Calculated properties

Formula, Symmetry, System, experimental value, Functional, Remark, net spin moment [μB per atom]
trigonal VMnTlCl6, #149, "(11-20) slab, 12.6 Å thick layer", -, DFT-PBEsol, -, 0.8
monoclinic Cr2NbSe6, #12, -, -, r2SCAN+rVV10, -, 0.6
Mg4NiRhCo2Sb4, I222, -, -, HISS, -, 0.3
orthorhombic Ni6PtCr, #69, -, -, DFT (r2SCAN), -, 1.0
trigonal Ga2Fe2S5, #164, "two-dimensional crystal, 2 ML", -, rVV10, not the ground state, 0.8
tetragonal Pd2TmSi2, #139, -, -, BEEF-vdW, -, 0.3
alpha-TeVO4, -, "(001) slab, 6.0 Å thick layer", -, HSE12, -, 0.2
tetragonal CeKSe4, #125, "(100) slab, 12.5 Å thick layer", -, hybrid DFT (HSE06), -, 0.2
CoPt, P-1, -, "CoPt (CuAu type, P4/mmm): saturation moment per atom 1 μB (0 K, ordered state)", WC, -, 1.1
orthorhombic MoWVGe6, #42, "(100) slab, 9.3 Å thick layer", -, r2SCAN+rVV10, -, 0.3
cubic Ni3CoIr4Zr4Hf4, #215, -, -, hybrid DFT (HSE06), -, 0.1
orthorhombic RhMnP, #62, -, "RhMnP (P-62m): saturation moment per atom 1 μB (4.2 K, magnetization)", hybrid DFT (HSE06), -, 1.1
orthorhombic Cr3CAs, #63, "(110) slab, 8.4 Å thick layer", -, DFT-PBEsol, not the ground state; doubtful, 0.3
Mn3Ge, R-3m, -, "Mn3Ge (D0_22, I4/mmm): saturation moment per atom 0.23 μB (298 K, composition Mn3.4Ge)", DFT-PBEsol, -, 1.2
cubic GaFeMnV, #216, "(110) slab, 8.0 Å thick layer", -, DFT (r2SCAN), doubtful, 1.0
MnYSiN, -, "(100) thin film, roughly 7 angstroms thick, using the ordered phase's crystallographic axes", -, hybrid DFT (HSE06), -, 0.6
NiBi2F8, C2/m, "sheet, 2 layers", -, LDA+U, not the ground state, 0.2
AgAu8Pd2, -, "(110) thin film, ~8 Å thick, indexed on the ordered crystal's axes, outermost Au replaced by Ni", -, hybrid DFT (HSE06), -, 0.1
cotunnite-type europium(II) chloride, -, "(010) slab, 4.4 Å thick layer", -, DFT (r2SCAN), -, 2.3
monoclinic chromium thiophosphate, #12, -, -, PBEsol+U+SOC, -, 0.5
CaBe2Ge2-type Co2ThP2, -, "(100) slab, 6.0 Å thick layer", -, DFT (r2SCAN), -, 0.1
MnZn2N3, Cmc21, "(100) surface, 9.4 Å film", -, HISS, not the ground state, 0.3
triclinic Nb2Cu3O8, #2, -, -, vdW-DF2, not the ground state, 0.1
tetragonal CuNi4, #87, "(110) slab, 7.8 Å thick layer", -, vdW-DF-cx, -, 0.5